Calculated properties

Q: What does PET-MAD, by classical dynamics at 300 K give for AlVO4 [I-4] (temperature: 1200)?
A: The linear thermal expansivity at 300 K by molecular dynamics using a universal machine-learned force field is -9.2 ppm/K.

Task: estimate the r2SCAN result for SrEuSe2 [I4_1/amd].
Answer: ρ_calc 5.51 g/cc, ΔE vs. competing phases 10 meV/atom, cohesive energy per atom 4.60 eV atom⁻¹ and N(EF) 0.11 per eV per atom

Task: estimate the r2SCAN+rVV10 result for LiLuTe2 [R-3m].
Answer: ρ_calc 6.60 g/cc and ΔE vs. competing phases 7 meV/atom

Task: estimate the PBE result for CsPrTe2 [R-3m] (remark: 4f moments left out).
Answer: magnetization M 0.0 Bohr magnetons per atom

Task: estimate the r2SCAN+U result for ZnNi3Mn5F18 [P321].
Answer: maximum local magnetic moment 4.26 μ_B, saturation magnetic polarisation Js 0.68 T and lowest energy among non-FM spin configurations, referenced to FM -29 meV per magnetic atom

Task: estimate the r2SCAN+U result for Sr2CoIrO6 [P-1].
Answer: computed band-gap energy 0.0 eV

Q: What does r2SCAN+rVV10 give for CsKSr2Cl6 [Immm]?
A: The average volume per atom is 33 Å^3/atom.

Q: What does r2SCAN+rVV10 give for Rb2ThCl6 [Fm-3m]?
A: The average volume per atom is 32 Å^3/atom.

Task: estimate the r2SCAN result for ordered In0.5Ga0.5Te [Cm].
Answer: average volume per atom 35 Å^3/atom

Task: estimate the r2SCAN+U result for MgCoO2 [R-3m].
Answer: computed band-gap energy 3.1 eV

Task: estimate the r2SCAN result for VRe3Ni2 [P-62m].
Answer: formation enthalpy 0.0 eV atom⁻¹

Q: What does r2SCAN give for EuIrSi [I4_1md]?
A: The average volume per atom is 21 Å^3/atom.

Task: estimate the r2SCAN+rVV10 result for SnTe [Cmc2_1].
Answer: ρ_calc 6.34 g/cc and cohesive energy per atom 3.25 eV atom⁻¹
Experiment gives SnTe (Fm-3m) a cohesive energy of 568 kJ/mol (heats of formation). Experiment gives SnTe (cubic, Fm-3m) a density of 6.5 g/cm³ (298 K).

Q: What does PBE give for TiSi2 [P6422]?
A: The formation enthalpy is -0.5 eV atom⁻¹.
Experimentally, TiSi2 (orthorhombic, Fddd) has a formation enthalpy of -42.9 kcal/mol.

Q: What does r2SCAN give for clinopyroxene NaCrGe2O6?
A: The average volume per atom is 11 Å^3/atom.
In experiments on it, the volume is 11.41 Å³/atom (295 K, diffraction).

Task: estimate the r2SCAN result for La3BiO6 [Pm].
Answer: magnetization M 0.0 Bohr magnetons per atom

Q: What does r2SCAN give for CoNbO4 [C2/m]?
A: The magnetization M is 0.0 Bohr magnetons per atom.

Q: What does HSE06 give for Na2TiN2 [P4/nmm]?
A: The computed minimum direct energy gap is 2.23 eV, the ρ_calc is 3.33 g/cc and the ΔE vs. competing phases is 59 meV/atom.

Q: What does r2SCAN+U fit to orders, Monte Carlo give for CoF2 [P42/mnm] (transition: Néel)?
A: The Néel temperature from energy mapping is 28 K.
In experiments on CoF2 (P42/mnm), the Néel temperature is 38 K (by inelastic neutron scattering, on a powder).

Q: What does PBEsol, at 300 K with vibrations give for La2SnTe3 [P42/nmc]?
A: The finite-temperature volume V at 300 K (DFT-PBEsol, vibrations included) is 30.85 Å^3/atom.

Q: What does r2SCAN give for Ba3Mn2Hg2As2 [I4/mmm]?
A: The ρ_calc is 6.83 g/cc, the ΔE vs. competing phases is 50 meV/atom, the cohesive energy per atom is 2.94 eV atom⁻¹ and the N(EF) is 0.51 per eV per atom.

Q: What does r2SCANh give for Zn4Al6S13 [I-43m]?
A: The computed band-gap energy is 3.3 eV.

Task: estimate the r2SCAN result for NiAs2O4 [P4_2/mbc].
Answer: magnetization M 0.0 Bohr magnetons per atom

Task: estimate the r2SCAN+rVV10 result for Cs2SnI4 [Cmce].
Answer: formation enthalpy -1.2 eV atom⁻¹

Q: What does PBEsol give for LaCu2O4 [I4_1/a]?
A: The formation enthalpy is -1.7 eV atom⁻¹.

Q: What does the RPA on the volume (on PBEsol's orbitals) give for FrCsSe2 [P6_3/mmc]?
A: The equilibrium volume V0 within the random phase approximation (RPA) is 43.56 Å^3/atom.

Q: What does r2SCAN give for RbAgCuF5 [C2/c]?
A: The maximum local magnetic moment is 1.03 μ_B and the absolute value of the spin polarization at EF is 0.0 %.

Task: estimate the r2SCAN+rVV10 result for SrEuAs2 [P-62m] (remark: the magnetic order is undecided).
Answer: magnetization M 1.7 Bohr magnetons per atom

Task: estimate the r2SCAN result for RhO2H [Pnnm].
Answer: average volume per atom 9 Å^3/atom

Q: What does r2SCAN give for TmCoAl [Cmcm]?
A: The average volume per atom is 17 Å^3/atom.

Task: estimate the r2SCANh result for β-Ca3N2.
Answer: average volume per atom 18 Å^3/atom

Task: estimate the r2SCAN+D4 result for SiCCl3F3 [C2/m].
Answer: average volume per atom 21 Å^3/atom
As measured, it has a volume of 21.24 Å³/atom (diffraction).